Computed values

formula; space group; case; measured; functional; remark; result
CaCdHf2O6; #44; -; -; LDA; doubtful: it includes the strain energy of another functional's geometry; ΔE_f -3.32 eV per atom
Co10SiGe; C2/m; -; -; PBEsol+SOC; -; calculated electronic band gap 0.00 eV
Sr3CuAg2As3; R32; -2% biaxial strain in the (10-10) plane; -; HSE12s; -; calculated electronic band gap 0.00 eV
zinc-blende aluminum nitride; -; +1.12% shear strain between [110] and [001]; -; r2SCAN; -; "average distance from each atom to its closest neighbor 1.886 Å; distance from nitrogen to the closest atom in its first coordination shell 1.886 Å; longest N–neighbour distance in the first coordination sphere 1.896 Å"
ordered LaW2Si0.5Ge1.5C; #107; -; -; rev-vdW-DF2; -; volume per atom 17.0 Å³/atom
tetragonal molybdenum digermanide; -; -3.6% uniaxial strain along [100], other dimensions held; -; PBEsol; -; "electronic DOS in a window of about ±0.2 eV centered on the Fermi energy 0.260 states/eV per atom; Fermi velocity averaged over the Fermi surface 4.217 10⁵ m/s; elastic strain energy 21.53 meV per atom; tension-positive uniaxial stress -13.38 GPa"
Mo6RuCo; #200; -; -; PBEsol; -; "electronic DOS in a window of about ±0.2 eV centered on the Fermi energy 1.268 states/eV per atom; spin polarisation of the electronic states near the Fermi level -0.72 %; G_H 105.6 GPa; aggregate Young's modulus Y (VRH) 281.4 GPa; C11 504.8 GPa; C12 167.8 GPa"
RuAg4; #166; -; -; PBEsol+SOC; -; net spin moment 0.17 μB/atom
ScY2LuO6; P3m1; -; -; PBEsol; -; volume per atom 12.5 Å³/atom
Ba2AuN; R-3m; -; -; r2SCAN; -; effective mass of electrons 0.26 mₑ
Ag4BC; #123; -; -; PBEsol; -; electronic DOS in a window of about ±0.2 eV centered on the Fermi energy 0.477 states/eV per atom
Ti6PdPt; #200; -; -; HISS; -; electronic DOS in a window of about ±0.2 eV centered on the Fermi energy 0.718 states/eV per atom
ordered ZnTe0.25S0.75; #6; -; -; r²SCAN+rVV10; without LO-TO splitting; ω_max(Γ) 337 1/cm
trimanganese silicide; #223; -; Mn3Si (Fm-3m): volume = 11.67 Å³/atom (diffraction); HISS; doubtful; volume per atom 16.0 Å³/atom
ordered Rb2S0.5Se0.5; #123; -; -; PBEsol; -; effective mass of electrons 0.32 mₑ
AgTlS2; #115; -; -; r²SCAN+SOC; -; volume per atom 25.5 Å³/atom